Calculated properties

| crystal | space group | case | theory | average volume per atom [Å^3/atom] | measured |
|---|---|---|---|---|---|
| high-pressure clinoenstatite (MgSiO3) | - | biaxially strained by -0.75% in the (001) plane | HSE | 10 | unstrained MgSiO3 (Pbca): volume 10.43 Å³/atom (diffraction) |
| AgAl | P42/mmc, tetragonal | - | AM05 | 16 | AgAl (R-3m): volume 17.18 Å³/atom (diffraction) |
| Sr2Au4ZnAgAl4 | C2/m, monoclinic | - | GGA-PBEsol | 21 | - |
| Sc3As2S | Immm, orthorhombic | at 20 GPa | r²SCAN | 17 | - |
| KBrCl2 | P63/mmc, hexagonal | - | GGA-PBEsol | 40 | - |
| Pt2Si | Immm, orthorhombic | - | HISS | 14 | Pt2Si (I4/mmm): volume 15.49 Å³/atom (diffraction) |
| MoPt | P4/nmm, tetragonal | - | DFT-LDA | 15 | - |
| MgNiP | P4/nmm, tetragonal | - | GGA-PBEsol | 14 | - |